In experiments on Er(SO4)(OH) (P21/c), the volume is 10.92 Å³/atom (90 K, diffraction).
Q: What does r2SCAN give for Er(SO4)(OH) (space group P21/c, #14)?
A: The average volume per atom is 10.8 Å3/atom.